r²SCAN run on full-Heusler MnCo2Ge, -1% (111) biaxial strain finished: average DOS within approximately ±0.2 eV of the Fermi level = 0.310 states/eV per atom, average Fermi velocity = 5.462 10⁵ m/s, degree of spin polarisation around EF = 81.25 %, largest atomic spin magnetic moment = 3.233 μ_B, elastic strain energy = 3.425 meV per atom, avg. in-plane stress (+ = tension) = -4.707 GPa [lab value: unstrained MnCo2Ge (L21, Fm-3m): ordered moment 3.6 μB (for Mn)]
PBEsol run on 2H-SiC (space group P63mc), started as wurtzite finished: calculated min. direct gap = 3.858 eV [lab value: SiC (3C, F-43m): smallest direct gap 6.0 eV (298 K)]
MACE-MPA-0 (machine-learned potential) run on InGaAl2Sb4 (space group P222) (remark: doubtful: the cell is unstable against strain in DFT) finished: bulk modulus K = 48 GPa
PBEsol run on WMo10 (space group #12) finished: lowest optical-branch frequency at the BZ center (negative for an imaginary mode) = 89.45 cm-1
HSE06+D3(BJ) run on As2STe2 (space group #10), fixed Sb2STe2 cell finished: calculated band gap = 0.44 eV
LDA run on La2FeNiO6 (space group #148) (remark: doubtful: the cells may be in different spin or electronic states, so their differences needn't come from the stated change) finished: calculated band gap = 0.00 eV
MS2 run on Mg2ZnGeO4 (space group #12) finished: calculated min. direct gap = 2.634 eV
rev-vdW-DF2 run on ordered GaTe0.25Se0.75 (space group #186) finished: hole conductivity effective mass (directional harmonic mean) = 0.128 m_e
PBEsol run on SiO2 (space group P21/c), -0.75% biaxial strain in the (100) plane (remark: doubtful) finished: cell parameter a = 14.02 Å, lattice constant b = 4.994 Å, c lattice constant = 17.31 Å, εzz (z normal to the (100) plane) = 0.366 %
LDA run on VWMoSe6 (space group #156) finished: largest atomic spin magnetic moment = 0.001 μ_B
SevenNet-0 (machine-learned potential) run on Cr3S4 (space group R-3), at 8 GPa finished: average volume per atom = 15.5 Å³/atom [lab value: Cr3S4 (C2/m) at ambient pressure: volume 15.71 Å³/atom (diffraction)]
LDA run on Fe2Mn (space group C2/m) finished: net spin moment = 0.00 μB/atom
EV93 run on Cu2NbVO6 (space group #146), -4.5% strain along [0001], no Poisson relaxation (remark: doubtful) finished: hole conductivity effective mass (directional harmonic mean) = 2.925 m_e
SevenNet-l3i5 (machine-learned potential) run on PbCd2SnSe4 (space group #47) finished: bulk modulus K = 53 GPa
r²SCAN run on ordered Tl2Cd0.5Hg0.5SiTe4 (space group #111) finished: enthalpy of formation = -0.31 eV/atom
GW (G₀W₀@PBEsol) run on ordered CoPTe0.625Se0.375 (space group #1), -1% (001) biaxial strain finished: calculated min. direct gap = 0.985 eV
r²SCAN run on TiVCr2N4 (space group Pmm2), at 4.5 GPa finished: n(589 nm) = 2.337, n(193 nm) = 2.203
SG4 run on PbTi4O9 (space group #5) finished: calculated min. direct gap = 2.728 eV
LDA run on MnFe2Ni5 (space group #65) finished: net spin moment = 1.31 μB/atom
r²SCAN run on Ga2GeO5 (space group #58) finished: largest Ga–ligand distance in the first coordination shell = 2.131 Å
r²SCAN+D3(BJ) run on Ti2VS2Se4 (space group #156) finished: average DOS within approximately ±0.2 eV of the Fermi level = 0.129 states/eV per atom, degree of spin polarisation around EF = 49.30 %, largest atomic spin magnetic moment = 1.197 μ_B
MACE-MPA-0 (machine-learned potential) run on Ca3Ni2O6 (space group #167) finished: VRH shear modulus G = 65.24 GPa, aggregate Young's modulus Y (VRH) = 166.5 GPa, single-crystal elastic constant C11 = 211.6 GPa, single-crystal elastic constant C12 = 82.60 GPa, single-crystal elastic constant C13 = 66.95 GPa, single-crystal elastic constant C33 = 261.5 GPa
MACE-MPA-0 (machine-learned potential) run on Ba2TaO4 (space group #139), +1.6% strain applied along the [001] axis finished: elastic strain energy = 0.958 meV per atom, tension-positive uniaxial stress = 1.005 GPa
r²SCAN run on CdGd3O (space group #166) finished: single-crystal elastic constant C33 = 135.5 GPa, single-crystal elastic constant C44 = 50.03 GPa, largest normal-mode wavenumber at the simulation cell's Brillouin-zone center = 365.1 cm-1, largest atomic spin magnetic moment = 7.112 μ_B, Voigt-Reuss-Hill Poisson ratio ν_VRH = 0.251, vL (polycrystal) = 3.990 km/s
PBEsol run on ordered Mg0.25Cd0.25Zn0.25Hg0.25S (space group #25) finished: enthalpy of formation = -0.75 eV/atom
WC run on Cd4Sb2Se (space group I4/mmm), on the lattice of Cd4Sb2S finished: average DOS within approximately ±0.2 eV of the Fermi level = 0.449 states/eV per atom
vdW-DF-C09 run on TiPt2Al5 (space group I4/mmm) finished: calculated band gap = 0.00 eV
PBEsol run on ZrPd8 (space group #139), at 4 GPa finished: average volume per atom = 14.7 Å³/atom
r²SCAN run on SrPtP6 (space group C2/m) finished: ⟨d⟩ from the Pt site to its 4 NNs = 2.376 Å
r²SCAN+D4 run on ordered InSbS1.5Te1.5 (space group #10), shear strain of +3.6% between the [100] and [010] directions finished: average DOS within approximately ±0.2 eV of the Fermi level = 0.218 states/eV per atom
r²SCAN run on SrPb2Te3 (space group #71) finished: average volume per atom = 36.0 Å³/atom
SCAN run on TiTa2Ge2 (space group #127) finished: enthalpy of formation = -0.48 eV/atom